Computed values

| Compound | Symmetry | Case | Theory | Remark | Result | experiment |
|---|---|---|---|---|---|---|
| PtAl₄Ga | No. 123 | - | HSE06 | - | volume 18 Å³ per atom | - |
| In₃GaAl₄SbAs₇ | No. 6 | - | HSE06 | - | shortest As nearest-neighbour distance 2.446 Å; longest As bond length in the first coordination shell 2.646 Å | - |
| Y3CoGaS7 | P63 | spins alternating (0001) planes | r2SCAN | - | volume 20 Å³ per atom | - |
| cubic perovskite CdTiO₃ | No. 221 | - | LDA | - | volume 11 Å³ per atom | volume 10.55 Å³/atom (diffraction) |
| Xe | No. 229 | under 4.5 GPa | r2SCAN | - | calculated minimum direct energy gap 7.276 eV | Xe (Fm-3m) at ambient pressure: band gap 9.28 eV (experimental value quoted from Haensel et al.) |
| GdRhGa | No. 189 | - | PBEsol | - | ρ_calc 9.773 g cm⁻³; mean NN distance 2.725 Å; cell length a 7.111 Å; unit cell dimension c 3.840 Å; ⟨d⟩ from the Gd site to its 15 NNs 3.219 Å | - |
| YPd₂Al | No. 194 | under biaxial strain of -1% in the (0001) plane | BLYP | - | DOS within ~0.2 eV of E_F 0.570 states/eV per atom; strain energy per atom 1.910 meV per atom; mean in-plane normal stress in the tension-positive convention -1.484 GPa | - |
| V2Al | I4/mmm | - | HSE06 | without LO-TO splitting | highest phonon wavenumber at q = 0 (without LO–TO splitting) 355 cm^-1 | - |
| Föppl-structure LiO | - | uniaxial strain ∥ [11̄00]: -0.75% | HSE06 | - | cell length a 3.104 Å; unit cell dimension c 7.615 Å; ρ_calc 2.386 g cm⁻³; mean NN distance 1.768 Å; shortest Li nearest-neighbour distance 1.944 Å; longest Li bond length in the first coordination shell 2.140 Å | unstrained LiO (P63/mmc): density 2.31 g/cm³; unstrained LiO (P63/mmc): a = 3.164, c = 7.724 Å (diffraction) |
| PtRu₈ | No. 139 | - | HSE06 | - | formation energy from the elements 0.1 eV/atom | - |
| Ca2Se3 | P-1 | - | r2SCANh | - | calculated VBM–CBM gap 1.7 eV | - |
| Sc₂MnVO₆ | No. 146 | - | MACE-MPA-0 (machine-learned potential) | - | volume 12 Å³ per atom | - |
| Ga3AlPAs3 | P3m1 | +2% biaxial strain in the (10-10) plane | HSE06 | - | calculated VBM–CBM gap 1.5 eV | - |
| C₄H₄N₈ | No. 14 | under 1 GPa | r2SCAN+D4 | - | calculated VBM–CBM gap 2.4 eV | - |
| NiCo₆Ge | No. 187 | under biaxial strain of +1.5% in the (0001) plane | SevenNet-l3i5 (machine-learned potential) | - | volume 11 Å³ per atom | - |
| Al2Se3S2 | Cm | on the lattice of Ga2Se3S2 | HSE06 | - | calculated minimum direct energy gap 3.002 eV; G_H 19.42 GPa; VRH Young's modulus 40.58 GPa; Poisson's ratio (Voigt–Reuss–Hill average) 0.045; longitudinal sound speed in the polycrystalline material 3.435 km/s; shear sound speed (polycrystalline) 2.371 km/s | - |